| Crystal | Symmetry | Case | experiment | Functional | Result |
|---|---|---|---|---|---|
| MgZn2SeTe2 | P3m1 | - | - | r2SCAN meta-GGA | cell parameter a 4.290 angstrom; unit-cell edge length c 10.58 angstrom |
| Co₅PtNi₂ | Cm | - | - | r2SCAN meta-GGA | cell parameter a 16.51 angstrom; b lattice parameter 2.569 angstrom; unit-cell edge length c 4.313 angstrom; ρ_calc 11.05 g/cm3; mean nearest-neighbour distance 2.465 angstrom; conventional unit-cell parameter β 93.46 degrees |
| La2CrO6 | C2/c | - | a = 14.319, b = 4.401, c = 8.482 Å (powder XRD, on the paper's own axes) | HSE06 hybrid DFT | cell parameter a 14.48 angstrom; b lattice parameter 4.390 angstrom; unit-cell edge length c 8.445 angstrom |
| CaCo₂As₂ | I4/mmm | - | c = 10.273 Å (ThCr2Si2-type collapsed tetragonal, x-ray diffraction) | r2SCAN meta-GGA | cell parameter a 4.009 angstrom; unit-cell edge length c 10.10 angstrom |
| Ga₅As₄Sb | I4̄m2 | - | - | r2SCAN meta-GGA | cell parameter a 4.079 angstrom; unit-cell edge length c 28.74 angstrom |
| Fr2NaAsBr6 | Fm-3m | P substituting for As, 1 in 4 | - | r2SCAN meta-GGA | cell parameter a 11.15 angstrom; mean dopant-site bond length (CN = 6) 2.596 angstrom; atomic volume change ΔΩ/Ω0 -0.679 % |
| CdAl₄As₄Se | R3m | Ge substitutional on As (GeAs) (site 1 of 4), sublattice concentration 1/16 | - | r2SCAN meta-GGA | cell parameter a 4.046 angstrom; unit-cell edge length c 50.61 angstrom; mean dopant-site bond length (CN = 4) 2.516 angstrom; atomic volume change ΔΩ/Ω0 0.290 % |
| Ni₂Zn₃Sn₂ | P6₃/mmc | - | - | r2SCAN meta-GGA | cell parameter a 4.148 angstrom; unit-cell edge length c 15.02 angstrom |
| Rb₂MgFeH₆ | P3̄m1 | - | - | HSE06 hybrid DFT | cell parameter a 6.015 angstrom; unit-cell edge length c 4.783 angstrom; ρ_calc 2.849 g/cm3; mean nearest-neighbour distance 1.929 angstrom; shortest nearest-neighbor distance 1.651 angstrom |
| Fe₄IrAl₅ | P4/mmm | - | - | DFT (PBEsol) | cell parameter a 2.882 angstrom; unit-cell edge length c 14.31 angstrom; ρ_calc 7.689 g/cm3; mean nearest-neighbour distance 2.478 angstrom; shortest nearest-neighbor distance 2.462 angstrom |
| Nb₂Ge | I4/mcm | - | - | r2SCAN meta-GGA | cell parameter a 6.191 angstrom; unit-cell edge length c 5.332 angstrom |
| Mn₂AlB₂ MAB phase | - | Pd substitutional on Mn (PdMn), sublattice concentration 1/10 | - | DFT (PBEsol) | cell parameter a 2.905 angstrom; b lattice parameter 11.11 angstrom; unit-cell edge length c 2.817 angstrom; mean dopant-site bond length (CN = 6) 2.321 angstrom; atomic volume change ΔΩ/Ω0 2.949 % |
| CuBC₄N₄ | P4̄3m | - | a = 5.431 Å (X-ray diffraction) | r2SCAN meta-GGA | cell parameter a 5.385 angstrom |
| Sc₆Ag₅Bi | C2/m | Nb substitutional on Sc (NbSc) (next to 6 Ag, 2 Bi and 6 Sc), sublattice concentration 1/12 | - | r2SCAN meta-GGA | cell parameter a 8.422 angstrom; b lattice parameter 14.70 angstrom; unit-cell edge length c 4.850 angstrom; mean dopant-site bond length (CN = 14) 3.200 angstrom; atomic volume change ΔΩ/Ω0 -1.319 % |
| TaMo₄Se₁₀ | P1 | W substitutional on Mo (WMo) (site 3 of 4), sublattice concentration 1/8 | - | rVV10 | cell parameter a 5.882 angstrom; b lattice parameter 6.731 angstrom; unit-cell edge length c 8.990 angstrom; mean dopant-site bond length (CN = 6) 2.574 angstrom; atomic volume change ΔΩ/Ω0 -0.050 % |
| Hf₅S₆Se₄ | C2/m | Sb substitutional on Se (SbSe) (site 1 of 2), sublattice concentration 1/12 | - | r²SCAN+D3(BJ) | cell parameter a 13.55 angstrom; b lattice parameter 3.677 angstrom; unit-cell edge length c 14.25 angstrom; mean dopant-site bond length (CN = 3) 2.892 angstrom; atomic volume change ΔΩ/Ω0 -0.264 % |